First-principles data

AuSn5P4 (gold tin phosphide) (I4/mmm), (100) surface plane, 3.9 Å thin film | LDA (remark: doubtful: it includes the strain energy of another functional's geometry) | surface energy 0.67 J/m2
ordered GaP0.4Sb0.6 (R3m), (11-20) surface plane, 8.3 Å thin film | r2SCAN | computed smallest direct gap 1.363 eV; vs experiment: GaP0.4Sb0.6 (alloy, zinc blende, F-43m): band gap 1.04 eV (film, 300 K, spectroscopic ellipsometry)
FrAuI2Cl (I4/mmm), (100) surface plane, 16.2 Å thin film | PET-MAD-S 1.6 (machine-learned potential) | surface energy 0.21 J/m2
Pt-In compound Pt3In (P63/mmc), neutral V_{Pt} center, cell size N_atoms = 24 | HSE06 | density of states within about 0.4 eV of the Fermi level 0.534 states/eV per atom
Ca2Zn4Al3Sn (C222) | SG4 | volume 19.5 Å³/atom
AgRh5Se8 (silver rhodium selenide) (F-43m) | LAK | density of states within about 0.4 eV of the Fermi level 0.508 states/eV per atom
La2InGe (lanthanum indium germanide) (Amm2) | PBEsol | density of states within about 0.4 eV of the Fermi level 0.900 states/eV per atom
Ru6NiAl7 (R-3) | HSE06 | density of states within about 0.4 eV of the Fermi level 0.352 states/eV per atom
Ba2CdAsBi (Cmc21), Ge_{As} center, on 1 of 6 sublattice sites | r2SCAN | computed gap between filled and empty levels 0.000 eV
Li2Cd2In2Te5Se (P1) | HSE06 | density 5.029 g/cm³ | mean distance to the nearest neighbour 2.688 Å | lattice constant a 7.804 Å | lattice constant b 7.808 Å | lattice constant c 7.846 Å | mean distance from Se to its 4 nearest neighbours 2.561 Å
FrLuS2 (francium lutetium sulfide), film, in (11-20) orientation,, roughly 8 angstroms thick, using the ordered phase's crystallographic axes, outermost francium atoms replaced by potassium | HISS | electron affinity 1.88 eV
GaAl2As2Sb (Imm2), (010) surface plane, 18.5 Å thin film | HSE12s | computed band gap 1.17 eV
PtAu (P4/nmm), (101) surface, 10.6 Å film | PET-OMat-S (machine-learned potential) | surface energy 1.20 J/m2
Y4AgZn (P4/mmm), (110) surface, 10.0 Å film | r2SCAN | work function 3.05 eV
Sc9ZrAl2 (P4/mmm), Sn substituting for Al, 1 in 4 | PET-OMat-S (machine-learned potential) | substitution energy -0.87 eV
Sr-Ni-Ag compound Sr3NiAg (P-1), neutral V_{Ni} center, vs. pure elements, 30 atoms/cell | PET-OMat-S (machine-learned potential) | formation energy 0.38 eV
CsTlTeSe2 (C2/m) | r2SCAN | volume 37.2 Å³/atom
Hf2W2C3 (hafnium tungsten carbide) (P-1) | r2SCAN | density of states within about 0.4 eV of the Fermi level 0.360 states/eV per atom
Zr6Bi2As (zirconium bismuth arsenide) (P31m), Hf_{Zr} center (11-fold site), on 1 of 18 sublattice sites | r2SCAN | substitution energy 0.48 eV
V-Pd compound VPd3, film, in (111) orientation,, ~11 Å thick, outermost Pd replaced by Ni | PBEsol | net magnetic moment 0.21 μB/atom
Ti2Hf2MoC5 (R-3m), V substituting for Hf, 1 in 8 | r²SCAN+SOC (remark: doubtful: it includes the strain energy of another functional's geometry) | substitution energy 1.43 eV
delta-Al3Ni2, Sn_{Al} center (11-fold site), on 1 of 18 sublattice sites | r2SCAN | lattice constant a 4.017 Å | lattice constant c 4.910 Å | mean distance from the doped site to its 11 nearest neighbours 2.742 Å | change in volume per atom 1.565 %
CaPd4Bi2 (P42/mnm), Hf substituting for Ca, 1 in 4 | HSE06 (remark: doubtful: it includes the strain energy of another functional's geometry) | substitution energy 1.16 eV
EuC2 (I4/mmm), (100) surface, 5.7 Å film | HISS (remark: doubtful: it includes the strain energy of another functional's geometry) | surface energy 0.96 J/m2
Rb2TeO4 (rubidium tellurate) (I4/mmm) | B3PW91 | computed widest gap near the Fermi level 3.103 eV | computed gap between filled and empty levels 3.103 eV
Na4NpO5 (sodium neptunium oxide) (I4/m), N_{O} center (6-fold site), on 1 of 15 sublattice sites | PBEsol | net spin moment of the cell 2 μB | largest spin moment on one atom 0.874 μB
RbKAuSb (rubidium potassium gold antimonide) (P21/m), neutral V_{K} center, vs. pure elements, 32 atoms/cell | LDA (remark: doubtful: it includes the strain energy of another functional's geometry) | formation energy 1.66 eV
ordered GaP0.6As0.4 (Imm2) | PBEsol | formation energy -0.37 eV/atom
Pd-Au compound Pd4Au (Immm) | PBEsol | lowest optical phonon at the zone centre (negative if imaginary) 67.64 cm⁻¹
CuV2O6 (copper metavanadate) (P-1), (110) surface plane, 9.6 Å thin film | WC (remark: doubtful: it includes the strain energy of another functional's geometry) | surface energy 0.75 J/m2
Sc-Zr compound ScZr8 (I4/mmm), (001) surface plane, 8.8 Å thin film | MVS | density of states within about 0.2 eV of the Fermi level 1.583 states/eV per atom
YTlSeTe (P-6m2) | PBEsol | volume 30.3 Å³/atom